r²SCAN predicts that orthorhombic SrNi2Ga5 (#71) has a volume of 17.1 Å³ per atom.
r²SCAN predicts that tetragonal CrZn (#129) has a volume of 12.7 Å³ per atom.
BKS (force field) predicts that SiO2 (P6222) has a volume of 13.8 Å³ per atom. Experimentally, it has a volume of 13.23 Å³/atom (diffraction).
HSE predicts that monoclinic La2C2N4ClF (#6) has a volume of 15.3 Å³ per atom.